DFT results

Sr₂IrPtIn₄ (Amm2) by hybrid DFT (HSE06) => bulk modulus 58 GPa
Pb₃Zn₃SeTe₅ (P3m1), under 1.5 GPa by DFT (r2SCAN) (remark: without LO-TO splitting) => highest-frequency Γ mode without LO–TO splitting 200 cm⁻¹
Re2S2SeTe (P3m1) by r²SCAN+rVV10 (remark: without LO-TO splitting) => highest-frequency Γ mode without LO–TO splitting 392 cm⁻¹
Cs₂AgRhH₆ (P3̄m1) by LAK => formation energy from the elements -0.33 eV/atom
BaHfAs₂O₈ (C2/m), under 8 GPa by DFT (r2SCAN) (remark: doubtful: two programs disagree under PBEsol) => minimum first-shell distance around O 1.650 Å
FeNi₂Cu (P4/mmm), same cell size and shape as FePd₂Cu by DFT-PBEsol => lowest Γ-point phonon frequency excluding acoustic modes (imaginary reported as negative) 105.8 cm⁻¹
W6AlGe (Pm-3) by MACE-MPA-0 (machine-learned potential) => bulk modulus 321 GPa
wurtzite BeS by SCAN0 => calculated smallest direct gap 7.300 eV
HfPb (Cmcm) by N12 => average volume per atom 23.7 Å³/atom
WTiRuNi (Pmmm) by SCAN => formation energy from the elements -0.18 eV/atom
Nb2Ta2CN3 (P3m1) by hybrid DFT (HSE06) => calculated band gap Eg 0.00 eV
AuAs (P3̄m1) by DFT-PBEsol => formation energy from the elements 0.05 eV/atom
WFe3Si2 (P4/mmm), -0.75% uniaxial strain along [100] by WC => calculated band gap Eg 0.00 eV
cubic perovskite BaNbO₃ (Pm3̄m) by AM05 => average volume per atom 13.7 Å³/atom [measured: volume 13.18 Å³/atom (diffraction)]
MgO₂ (Pa3̄), (001) in-plane biaxial strain of -1% by DFT-PBEsol => strain energy per atom 1.999 meV per atom, half-trace of the in-plane stress tensor (compression negative) -3.031 GPa
N2IBrCl2 (P-1) by rVV10 => bulk modulus 9 GPa